Crystal  Symmetry  System  Method  Remark  Result  measured
Mo2S3Te  P3m1  -0.5% uniaxial strain along [11-20]  DFT-LDA  -  energy relative to the unstrained structure 0.309 meV per atom; uniaxial stress (tension positive) -1.062 GPa  -
NbMoNi₆  P6̄m2, no. 187  -  GGA-PBEsol  -  computed energy band gap 0.00 eV  -
RuCuAl₄  Cmmm, no. 65  under biaxial strain of -1.5% in the (100) plane, other dimensions fixed  r²SCAN  -  computed energy band gap 0.00 eV  -
zinc blende gallium arsenide  -  -  MACE-MPA-0 (machine-learned potential)  without LO-TO splitting  maximum zone-center phonon frequency (no LO-TO splitting) 247 cm^-1  highest zone-centre phonon = 267.5 cm⁻¹ (zone-centre TO phonon)
HfGeO₄ (hafnium germanate)  Pnc2, no. 30  -  DFT-LDA  doubtful: it relaxed to a cell whose proportions differ from the given one's by over 8%  directional harmonic mean hole mass ⟨1/m_h*⟩⁻¹ 2.380 m₀  -
TiFe  Pm-3m  -  TPSS  -  computed energy band gap 0.00 eV  band gap = 0 eV (CsCl type, a metal, no gap)
ordered GeS₀.₅Se₀.₅  Pmn2₁, no. 31  biaxial ε_∥ = -1%, (010) plane  DFT-LDA  -  computed energy band gap 0.49 eV  unstrained GeS0.5Se0.5 (alloy, Pnma): band gap = 1.38 eV (polarised absorption and photoreflectance)
ordered In₀.₇₅Al₀.₂₅N  P3m1, no. 156  -  HSEsol  -  computed energy band gap 1.21 eV  -